Simulation summary

Crystal, Space group, Case, Functional, Remark, Result, experiment
SrW4C4, I4/m, (100) surface, DFT (r2SCAN), -, WF 2.86 eV, -
chalcopyrite BCuSe₂, -, temperature: 300, "Boltzmann equation in PET-MAD, on a structure that the potential relaxed and DFT didn't", -, "wave-like tunneling fraction of κL at room temperature from the Boltzmann transport equation with a machine learning potential 3.00 %; Γ_4ph/Γ_total of heat-carrying modes (300 K, BTE, ML potential) 8.4 %; MLIP-BTE mean free path Λ50 at 50% thermal conductivity accumulation at room temperature 81.7 nm; MLIP lattice thermal conductivity in the a direction at room temperature from the phonon BTE 6.21 W/(m·K); κ_lat along the b axis at room temperature from the phonon Boltzmann equation with a machine-learned potential 6.21 W/(m·K); c-axis lattice thermal conductivity at room temperature from the Boltzmann transport equation with a machine-learned potential 6.98 W/(m·K)", -
Fe₃O₅, Ima2, -, DFT (r2SCAN), the magnetic order is undecided, maximum local moment m_max 3.68 μ_B; magnetisation μ0M 0.00 T; modulus of the electron spin polarization P(EF) 0.00 %; magnetic energy difference ΔE = E_other − EFM (lowest-energy other order) -343 meV per magnetic atom, -
Ba₃Ge₄Si₂, P31m, -, DFT (r2SCAN), -, shear modulus 34 GPa; E-modulus 84 GPa, -
AcO₄Ta, P2₁/c, -, DFT (r2SCAN), -, formation enthalpy -3.50 eV atom⁻¹, -
AlAs₇, P2₁3, -, r2SCAN+rVV10, -, formation enthalpy 0.02 eV atom⁻¹, -
Bi₂Sb, P3̄m1, -, G0W0 from r2SCAN, -, excited-electron lifetime at 2 eV from one-shot GW 7.6 fs; electron IMFP at 2 eV (G0W0) 12.9 nm; electron IMFP at 5 eV (G0W0) 2.6 nm; τh at 2 eV (G₀W₀) 6.7 fs; inelastic mean free path (IMFP) of 2 eV holes from G₀W₀ 7.4 nm, -
HfMgO₃, R3c, -, DFT (r2SCAN), -, "a-axis lattice thermal conductivity at room temperature (r2SCAN, phonon BTE) 11.36 W/(m·K); r2SCAN lattice thermal conductivity κL in the b direction at room temperature from the phonon Boltzmann equation 11.36 W/(m·K); κL along c at room temperature (r2SCAN-BTE) 13.54 W/(m·K); MFP below which phonons contribute 50% of κ_lat at room temperature (r²SCAN, BTE) 72.9 nm; lattice contribution to the thermal conductivity at room temperature (directional average, single isotope per element, r2SCAN + BTE) 12.19 W/(m·K); proportion of heat-carrying phonon scattering due to four-phonon interactions in an r2SCAN BTE calculation at room temperature 4.0 %", -
GeIRb₂S₄Sb, P2₁, -, r2SCAN+rVV10, -, cell volume per atom 31.6 Å3/atom, -
Ca₂FeO₆Os, P2₁/m, -, r2SCAN+U with independent particles and r2SCAN+U's gap, -, spread of the absorption onset energy E_onset between polarisations 0.29 eV; ion-clamped dielectric constant within the independent-particle approximation (IPA) 6.86; absorption coefficient at 589 nm 10.14 per μm; photovoltaic efficiency limit for an absorber thickness of 50 nm 11.5 %, -
MgMo₂O₇, P2₁/c, -, hybrid DFT (HSE06), -, cell volume per atom 16.2 Å3/atom, volume = 15.68 Å³/atom (diffraction)
FeCo3, Pm-3m, -, DFT (PBEsol), -, "ρel-ph (T = 300 K, lowest-resistivity direction) 2.55 micro-ohm cm; average transport spin polarization P (phonon scattering only) 89 %; absolute value of the average spin polarisation of the phonon-limited current 89 %; max. current spin polarization P_max over all directions (e–ph scattering only) 89 %", -
P₆PdPt₂, Pnnm, -, r2SCAN+rVV10, -, ρ 7.88 g/cm3; decomposition energy (negative if stable) 60 meV atom⁻¹; cohesive energy 4.85 eV atom⁻¹; density of states at the Fermi energy 0.03 per eV per atom, -
OsRu₃Si₄, Im3̄m, -, DFT (PBEsol), -, 300 K resistivity of 8-nm-wide square nanowires calculated with spin-orbit interaction 26.2 micro-ohm cm, -
AcGaO₆SrTi, P4/nmm, (111) surface, DFT (r2SCAN), -, specific surface energy 1.39 J/m^2, -
AgBi5S8, C2/m, -, hybrid DFT (HSE06), -, computed smallest valence-to-conduction band separation at the same k-point 0.81 eV, -
GePb₂SnTe₄, Cm, "temperature: 600, bands: hse06, carriers: electrons, doping: 19", "AMSET without the carriers' screening of phonons (r2SCAN's bands fitted to HSE06's, with spin-orbit coupling)", -, AMSET-calculated electron mobility μe at 600 K 211 cm² V⁻¹ s⁻¹; electron mobility μe at 600 K along the second-highest-mobility axis (AMSET) 179 cm² V⁻¹ s⁻¹; POP share of the total electron scattering rate at 600 K (pure crystal) 84 %; electron POP scattering rate at 600 K (undoped crystal) 47.6 per ps; electron drift mobility μ computed using AMSET at a carrier density of 10¹⁹ cm⁻³ and 600 K 191 cm² V⁻¹ s⁻¹; n-type electrical conductivity from AMSET at a carrier density of 10¹⁹ cm⁻³ and T = 600 K 307 S/cm, -
Ni₃Pd₄, C2/m, -, DFT (r2SCAN), -, formation enthalpy 0.03 eV atom⁻¹, -
NiNb8PTe8, P422, -, r2SCAN+rVV10, -, cell volume per atom 29.3 Å3/atom, -
Si16BC14N, P1, -, DFT (r2SCAN), -, net magnetization 0.00 μB per atom, -
CuHf₃Sn₃Ta₂, P6₃/mcm, -, DFT (r2SCAN), -, ρ 12.61 g/cm3; decomposition energy (negative if stable) -9 meV atom⁻¹; cohesive energy 5.71 eV atom⁻¹; density of states at the Fermi energy 0.60 per eV per atom, -
Na2SnGeI3Br3, R3, (11-23) surface, r2SCAN+rVV10, -, specific surface energy 0.22 J/m^2, -
Sn19Ge4, I-43m, temperature: 300, "Boltzmann equation in PET-MAD, on a structure that the potential relaxed and DFT didn't", -, "mean LTC at room temperature (phonon Boltzmann equation, machine-learned force field) 4.69 W/(m·K); κph at room temperature along the most thermally conductive direction, from the BTE using a machine learning potential (MLP) 4.69 W/(m·K); smallest eigenvalue of κ_lat (ML potential, phonon BTE, T = 300 K) 4.69 W/(m·K); anisotropy factor κ_lat(max)/κ_lat(min) at room temperature from the BTE with MLIP force constants 1.00; κL,avg (300 K, isotopically pure, BTE, MLIP) 4.76 W/(m·K); avg. phonon linewidth/frequency (300 K, BTE, ML potential) 1.07 %", -
rock-salt LuS, Fm3̄m, (100) surface, DFT (r2SCAN), -, WF 2.35 eV, -
AuGaTe₂, Ibam, temperature: 300, "Boltzmann equation in PET-MAD, on a structure that the potential relaxed and DFT didn't", -, "wave-like tunneling fraction of κL at room temperature from the Boltzmann transport equation with a machine learning potential 3.74 %; Γ_4ph/Γ_total of heat-carrying modes (300 K, BTE, ML potential) 21.1 %; MLIP-BTE mean free path Λ50 at 50% thermal conductivity accumulation at room temperature 12.6 nm; MLIP lattice thermal conductivity in the a direction at room temperature from the phonon BTE 1.76 W/(m·K); κ_lat along the b axis at room temperature from the phonon Boltzmann equation with a machine-learned potential 0.32 W/(m·K); c-axis lattice thermal conductivity at room temperature from the Boltzmann transport equation with a machine-learned potential 1.92 W/(m·K)", -
AlC₂N₄Na, Pnma, -, r2SCAN+rVV10, -, net magnetization 0.00 μB per atom, -
Nb8CuCd, P4mm, -, DFT (r2SCAN), -, formation enthalpy 0.05 eV atom⁻¹, -
HIRb₂Se, R3m, -, r2SCAN+rVV10, -, cell volume per atom 36.4 Å3/atom, -
In₂N₂Na, R3̄m, -, r2SCAN+rVV10, -, shear modulus 37 GPa; E-modulus 95 GPa, -
CaCo₂NiO₆, Cmcm, -, hybrid DFT (HSE06), -, computed energy band gap 2.85 eV, -
CsKMo₃Se₆W₃, P6̄, temperature: 300, "Boltzmann equation in PET-MAD, on a structure that the potential relaxed and DFT didn't", -, "mean LTC at room temperature (phonon Boltzmann equation, machine-learned force field) 1.90 W/(m·K); κL,avg (300 K, isotopically pure, BTE, MLIP) 1.94 W/(m·K); avg. phonon linewidth/frequency (300 K, BTE, ML potential) 2.40 %; wave-like tunneling fraction of κL at room temperature from the Boltzmann transport equation with a machine learning potential 5.19 %; Γ_4ph/Γ_total of heat-carrying modes (300 K, BTE, ML potential) 12.5 %; MLIP-BTE mean free path Λ50 at 50% thermal conductivity accumulation at room temperature 17.7 nm", -
BaBiCuSe₃, Pnma, -, DFT (r2SCAN), -, net magnetization 0.00 μB per atom, -